First-principles data

When elpasolite cesium silver antimony chloride is calculated with DFT-PBEsol, the lowest optical phonon at the zone centre (negative if imaginary) is 19.04 cm⁻¹, the mean electronic relative permittivity is 4.856, the long-wavelength refractive index (mean over directions) is 2.204 and the birefringence (extraordinary less ordinary index) is 0.000.

As measured, C5H5Cl3Ti (P21/m) at ambient pressure has a volume of 14.71 Å³/atom (296 K, diffraction). When C5H5Cl3Ti (P2_1/m, no. 11) (under 1 GPa) is calculated with HSE06+D3(BJ), the volume is 13.0 Å³/atom.

We ran rSCAN on scheelite-type potassium pertechnetate (remark: doubtful) and found that its hole mass (harmonic mean over directions) is 4.791 m_e.

We ran PBEsol+DMFT on MnNiS2 (R-3m, no. 166) and found that its largest lasting moment of a d shell in the paramagnet is 1.929 μB and its largest instantaneous moment of a d shell is 2.473 μB.

When Sr2Cu2MgO2Se2 (I4/mmm, no. 139) (under 8 GPa) is calculated with DFT-HSE06, the volume is 15.5 Å³/atom.

We ran rev-vdW-DF2 on FeAl (Pnma) and found that its net moment is 0.89 μB/atom.

We ran DFT-HSE06 on ordered Mg0.4Hg0.6S (I-4m2, no. 119) and found that its calculated band gap is 1.66 eV.

When ordered BaS0.25Se0.75 (Cmmm, no. 65) is calculated with DFT-r2SCAN, the transverse speed of sound in a polycrystal is 2.230 km/s and the elastic Debye temperature is 223.8 K.